Compound; Theory; Computed largest Eg near the Fermi energy [eV]; Computed occupied-unoccupied gap [eV]; expt.
zircon (ZrSiO4); GGA-PBEsol; 4.691; 4.691; band gap 7.1 eV (estimate from synchrotron-excited luminescence spectra)